{"compound": "monoclinic Ga2In3BN6", "space_group": "Cm, no. 8", "method": "PET-OMat-S (machine-learned potential)", "remark": "without LO-TO splitting", "highest optical phonon frequency at Γ [1/cm]": 957}
{"compound": "CsCl-type RbI", "space_group": "Pm-3m", "experimental value": "RbI (Fm-3m): highest zone-centre phonon = 76 cm⁻¹ (film, far-infrared transmission)", "method": "MACE-MPA-0 (machine-learned potential)", "remark": "without LO-TO splitting", "highest optical phonon frequency at Γ [1/cm]": 56}